Computed values

Compound  Symmetry  Functional  Result  lab value
RbLiZnO2  P3m1  MACE-MPA-0 (machine-learned potential)  lowest optical phonon at the zone centre (negative if imaginary) 75.63 cm⁻¹  -
CuAu-type CuInSe2  -  PET-OMAD-S (machine-learned potential)  shear modulus (Hill average) 20.51 GPa; Young's modulus (Hill average) 55.28 GPa; energy relative to the I-42d structure 0.9 meV/atom; Poisson's ratio (Hill average) 0.347; longitudinal speed of sound in a polycrystal 3.890 km/s; transverse speed of sound in a polycrystal 1.882 km/s  CuInSe2 (I-42d): shear modulus = 21.81 GPa (polycrystal, 295 K, from pulse-echo speeds of sound), Poisson's ratio = 0.35 (polycrystal, 295 K, from pulse-echo speeds of sound), transverse speed of sound = 1.982 km/s (polycrystal, 295 K, ultrasonic pulse-echo); CuInSe2 (chalcopyrite, I-42d): Young's modulus = 68.8 GPa (ultrasound); CuInSe2 (diamond-like, I-42d): longitudinal speed of sound = 3.77 km/s (literature experiment)
MoRh2Zn  Pmmm  DFT (PBEsol)  theoretical band gap 0.0 eV  -
Zr2CO  P4/mmm  r2SCAN meta-GGA  density 6.990 g/cm³; mean distance to the nearest neighbour 2.316 Å; mean distance from C to its 6 nearest neighbours 2.321 Å; mean distance from O to its 6 nearest neighbours 2.321 Å  -
ZnCuSn2P3Sb  P1, #1  HSE06 hybrid DFT  formation energy -0.1 eV/atom  -
InGaTe3  Cmc21  PET-MAD-S 1.6+D3(BJ) (machine-learned potential)  lowest optical phonon at the zone centre (negative if imaginary) 26.89 cm⁻¹  -
MnRu2Bi  Fm-3m  r2SCAN meta-GGA  lowest optical phonon at the zone centre (negative if imaginary) 163.3 cm⁻¹  -
MgTaCu2  Pmmm, #47  DFT (PBEsol)  lowest optical phonon at the zone centre (negative if imaginary) 138.4 cm⁻¹; electron-phonon coupling constant λ 0.539; electrons' mean free path at 300 K 6.640 nm  -